Compound & Symmetry & System & Theory & Remark & Result & expt. \\
\hline
BaO$_3$Pd & P6$_3$/mmc, hexagonal & - & r2SCAN+rVV10 & doubtful & hole mass (harmonic mean over directions) 2.841 m_e & - \\
IrLa$_2$Te & R-3m, rhombohedral & - & PET-OMat-S (machine-learned potential) & - & elastic constant C44 29.76 GPa; Poisson's ratio (Hill average) 0.316; longitudinal speed of sound in a polycrystal 3.412 km/s; transverse speed of sound in a polycrystal 1.770 km/s; elastic Debye temperature 188.7 K & - \\
ordered ZnS$_{0.4}$Se$_{0.6}$ & Imm2, orthorhombic & under uniaxial strain of -2.4% in the [010] direction & r2SCAN50 & - & theoretical band gap 5.29 eV & ZnS0.4Se0.6 (alloy, F-43m): band gap = 2.83 eV (film, optical transmittance) \\
AgCuSe$_4$SiZn & I-4, tetragonal & under biaxial strain of +0.5% in the (100) plane & hybrid DFT (HSE06) & - & lowest optical phonon at the zone centre (negative if imaginary) 51.56 cm⁻¹ & - \\
CdO$_3$Sn & C2/m, monoclinic & - & rVV10 & without LO-TO splitting & top optical phonon 627 cm⁻¹ & - \\
Cd4Zn2SeS3Te2 & C2 & -3% biaxial strain in the (001) plane & DFT (r2SCAN) & - & theoretical smallest direct gap 1.120 eV & - \\
NaPbSb & P6$_3$mc, hexagonal & - & DFT (r2SCAN) & - & volume 32.6 Å³ per atom & - \\
O$_3$Pb$_2$ & P2$_1$/c, monoclinic & at a pressure of 16 GPa & DFT (r2SCAN) & - & longest distance from Pb to its first shell of neighbours 2.760 Å; change in volume -12.20 % & - \\
YTeH & P-6m2 & -3.6% uniaxial strain along [0001] & DFT (r2SCAN) & - & energy relative to the unstrained cell 11.32 meV/atom; uniaxial stress, positive in tension -5.088 GPa & - \\
Ga2Al3N3P2 & R3m & at 2.5 GPa & SevenNet-0 (machine-learned potential) & - & lowest optical phonon at the zone centre (negative if imaginary) 46.29 cm⁻¹ & - \\
HgZn2CdTe4 & Pm & - & hybrid DFT (HSE06) & without LO-TO splitting & top optical phonon 175 cm⁻¹ & - \\
Ca$_2$InPd & P4/mmm, tetragonal & - & DFT (LDA) & - & density of states within about 0.2 eV of the Fermi level 0.498 states/eV per atom & - \\
As$_2$CoLaNi & I-4m2, tetragonal & - & hybrid DFT (HSE06) & - & theoretical band gap 0.00 eV & - \\
MgSeSn$_4$Te$_4$ & I4mm, tetragonal & - & DFT-PBEsol & - & volume 29.2 Å³ per atom & - \\
ClPSe & P3m1, trigonal & lattice fixed to that of AsSeCl & PET-OMat-S+D3(BJ) (machine-learned potential) & without LO-TO splitting & top optical phonon 355 cm⁻¹ & - \\
GeHg$_2$O$_4$ & Fddd, orthorhombic & - & hybrid DFT (HSE06) & - & theoretical band gap 2.48 eV & - \\
AgAl$_2$PdTi$_2$ & P-6m2, hexagonal & - & SCAN+rVV10 & - & density of states within about 0.2 eV of the Fermi level 0.774 states/eV per atom & - \\
GeLaNO$_2$ & Imma, orthorhombic & - & DFT-PBEsol & doubtful & mean electronic relative permittivity 7.117; long-wavelength refractive index (mean over directions) 2.668 & - \\
YRhNiIn & Imm2 & - & hybrid DFT (HSE06) & doubtful: it relaxed to a cell whose proportions differ from the given one's by over 8% & theoretical band gap 0.00 eV & - \\
OPoSr$_2$ & P4/nmm, tetragonal & [001]–[110] shear strain: +4.5% & WC & - & theoretical band gap 1.75 eV & - \\
Al$_9$HfTa$_2$ & Fmmm, orthorhombic & - & MACE-MPA-0 (machine-learned potential) & - & shear modulus (Hill average) 105.1 GPa; Young's modulus (Hill average) 254.5 GPa; Poisson's ratio (Hill average) 0.211; longitudinal speed of sound in a polycrystal 6.456 km/s; transverse speed of sound in a polycrystal 3.908 km/s; elastic Debye temperature 513.0 K & - \\
MnAu5 & P-62m & +6.75% shear strain between [0001] and [1-100] & vdW-DF-cx & - & density of states within about 0.2 eV of the Fermi level 0.441 states/eV per atom; spin polarisation near the Fermi level -31.63 %; largest spin moment on one atom 3.935 μB; energy relative to the unstrained cell 8.054 meV/atom; shear stress 2.034 GPa & - \\
CGe & P4$_2$/mnm, tetragonal & - & hybrid DFT (HSE06) & - & theoretical band gap 3.05 eV & - \\
ordered Mg$_{0.4}$Cd$_{0.4}$Hg$_{0.2}$Se & Imm2, orthorhombic & - & MACE-MPA-0 (machine-learned potential) & - & lowest optical phonon at the zone centre (negative if imaginary) 25.34 cm⁻¹ & - \\
InGa3N4 & Amm2 & +1% biaxial strain in the (001) plane & PET-OMAD-S (machine-learned potential) & - & energy relative to the unstrained cell 1.592 meV/atom; mean in-plane stress, positive in tension 2.024 GPa & - \\
Cl$_5$CrLi$_2$O & Cm, monoclinic & - & vdW-DF-cx & doubtful & hole mass (harmonic mean over directions) 8.925 m_e & - \\
B2 CoGa & - & - & PBEsol+DMFT & - & largest lasting moment of a d shell in the paramagnet 0.216 μB; largest instantaneous moment of a d shell 1.370 μB; mass enhancement of the quasiparticles 1.491 & - \\
Ga$_2$MnPt$_3$ & P-3m1, trigonal & - & OFR2 & not the ground state & density of states within about 0.2 eV of the Fermi level 0.411 states/eV per atom; spin polarisation near the Fermi level -4.26 %; largest spin moment on one atom 3.873 μB & - \\
Ga3Al2BAs6 & P3m1 & +0.8% biaxial strain in the (0001) plane & GFN1-xTB (tight binding) & - & energy relative to the unstrained cell 1.197 meV/atom; mean in-plane stress, positive in tension 1.099 GPa & - \\
AsBi$_3$F$_4$O$_4$ & P1, triclinic & - & r2SCAN+D3(BJ) & doubtful: two programs disagree under rVV10 & lattice constant a 5.509 Å & - \\
C$_4$Mo$_3$Ti$_4$Zr & R3m, rhombohedral & - & BEEF-vdW & - & energy of formation -0.42 eV per atom & - \\
Ag$_2$V & Cmcm, orthorhombic & - & BLYP & not the ground state & density of states within about 0.2 eV of the Fermi level 0.987 states/eV per atom; spin polarisation near the Fermi level 49.75 %; largest spin moment on one atom 1.752 μB & - \\